crystal & space group & system & experiment & functional & remark & result \\
\hline
ordered LiTa$_{0.5}$Nb$_{0.5}$O$_3$ & R$\bar{3}$ & +1.6% biaxial strain in the (0001) plane & - & PBEsol & - & electron effective mass 0.60 m_0 \\
Sb$_2$OTe$_2$ & - & sheet & - & HSE06@PBE & - & electron affinity 3.51 eV \\
GaS & - & sheet & - & PBE & - & E$_{vac}$ − E$_{VBM}$ 6.24 eV \\
NbW$_3$S$_3$Se$_5$ & Cm & -1% uniaxial strain along [001] & - & PBE+D3(BJ) & doubtful & density of states N(E) averaged over approximately E$_F$ ± 0.4 eV 0.270 states/eV per atom \\
Zr$_4$O$_7$Te & Pmm2 & -1.2% uniaxial strain along [010] & - & PET-OMAD-S (machine-learned potential) & - & elastic strain energy 1.135 meV per atom; uniaxial stress (tension positive) -2.147 GPa \\
Si & Pm-3m & at 10 GPa & Si (Fd-3m) at ambient pressure: volume 20.02 Å³/atom (300 K, diffraction) & PBEsol & - & cell volume per atom 14.7 Å^3/atom \\
HfZr$_2$N$_3$ & P$\bar{3}$m1 & -1.2% uniaxial strain along [11-20] & - & r2SCAN & - & calculated electronic band gap 0.00 eV \\
ordered WS$_{1.5}$Se$_{0.5}$ & - & sheet & - & HSE06@PBE & doubtful & E$_{vac}$ − E$_{VBM}$ 5.50 eV \\